PET-MAD-S 1.6 (machine-learned potential) gives Hg3Zn2Se5 (space group Cm) a volume of 26.7 Å3/atom. r2SCAN gives Sc$_{5}$Ge$_{3}$ (space group P6$_{3}$/mcm, #193) a volume of 20.2 Å3/atom. MACE-MPA-0 (machine-learned potential) gives cubic RhHfSr2O6 (space group Fm-3m) (at 10 GPa) a volume of 12.5 Å3/atom. MS1 gives CmS2 (space group P21/m) a volume of 20.4 Å3/atom. MS0 predicts that YAuPd$_{4}$ (space group F$\bar{4}$3m, #216) has a volume of 17.0 Å3/atom. SevenNet-l3i5 (machine-learned potential) gives TaCo2 (space group Fd-3m) a volume of 12.7 Å3/atom. In the lab, it shows a volume of 12.59 Å³/atom (diffraction). HSE06 gives TiMoGe$_{2}$Si$_{2}$ (space group F222, #22) a volume of 14.4 Å3/atom. r2SCAN predicts that CoRuP$_{2}$ (space group P2$_{1}$/m, #11) (+0.5% uniaxial strain along [010]) has a volume of 12.6 Å3/atom. PBEsol gives In$_{5}$Ga$_{3}$As$_{5}$Sb$_{3}$ (space group R3m, #160) a volume of 28.5 Å3/atom. MACE-MPA-0 (machine-learned potential) predicts that WNi$_{2}$ (space group Cmcm, #63) has a volume of 12.5 Å3/atom. vdW-DF-cx predicts that NbMo$_{2}$Se$_{2}$Te$_{4}$ (space group P3m1, #156) has a volume of 24.7 Å3/atom. PET-OMat-S (machine-learned potential) gives BaCaAg2As2 (space group P-3m1) (-1.5% uniaxial strain along [11-20]) a volume of 25.3 Å3/atom. HSE06 predicts that MnPd$_{8}$ (space group I4/mmm, #139) (spins ferromagnetic) (remark: doubtful) has a volume of 15.0 Å3/atom. PET-OMat-S (machine-learned potential) gives GST124 (GeSb$_{2}$Te$_{4}$) (space group R$\bar{3}$m, #166) (+1.5% biaxial strain in the (0001) plane) a volume of 30.2 Å3/atom. MACE-MPA-0 (machine-learned potential) predicts that In2AsSb (space group Pmn21) has a volume of 32.8 Å3/atom. r2SCAN predicts that Mg$_{3}$Y$_{3}$PtCu$_{2}$ (space group P$\bar{6}$2m, #189) (at 2 GPa) has a volume of 20.8 Å3/atom.